Calculated properties

compound	symmetry	case	theory	remark	result	measured
cubic perovskite SrNbO3	Pm-3m	-	DFT (PBEsol)	-	volume 13.0 Å³ per atom	SrNbO3 (Pnma): volume = 13.07 Å³/atom (diffraction)
cubic Pt1 Si1 V1	F-43m, #216	on the lattice of VNiSi	MACE-MPA-0 (machine-learned potential)	-	longitudinal speed of sound in a polycrystal 6.138 km/s; transverse speed of sound in a polycrystal 1.610 km/s; elastic Debye temperature 228.5 K	-
HfTiS2Se2	-	sheet, +1.5% uniaxial strain along a shortest lattice vector	r2SCAN meta-GGA	-	energy relative to the unstrained cell 1.863 meV/atom; uniaxial stress, positive in tension 1.136 N/m	-
tetragonal TiSiO4 (titanium orthosilicate)	I41md, #109	+1.5% biaxial strain in the (100) plane	MACE-MPA-0 (machine-learned potential)	-	volume 9.5 Å³ per atom	-
cubic lithium bismuthide	-	-	PET-OMat-S (machine-learned potential)	without LO-TO splitting	top optical phonon 309 cm⁻¹	-
Ni5In4Sn	Cm	-	r2SCAN meta-GGA	-	density 8.742 g/cm³; mean distance to the nearest neighbour 2.556 Å; lattice constant a 17.57 Å; lattice constant b 3.025 Å; lattice constant c 6.229 Å; β of the conventional cell 90.14 °	-
rhombohedral Mg1 O2 Pt1	R-3m, #166	-	r2SCAN+rVV10	doubtful	density of states within about 0.2 eV of the Fermi level 0.749 states/eV per atom; mean Fermi velocity 2.528 10⁵ m/s	-
Ge2N2O	Cmc21	-	DFT (PBE)	-	calculated band gap 2.58 eV	-
orthorhombic Hf1 O8 Zr3	Pmmm, #47	-	r2SCAN meta-GGA	-	energy of formation -3.70 eV per atom	-
hexagonal Ga1 In3 N4	P63mc, #186	-	GFN1-xTB (tight binding)	-	volume 16.1 Å³ per atom	-
Zr5TiN6	C2/m	-	r2SCAN+rVV10	-	calculated band gap 0.00 eV	-
Fe4TeSeO12	Cmmm	-	DFT (PBEsol)	-	lattice constant a 6.213 Å; lattice constant b 6.217 Å; lattice constant c 8.865 Å; density 6.033 g/cm³; mean distance to the nearest neighbour 1.875 Å	-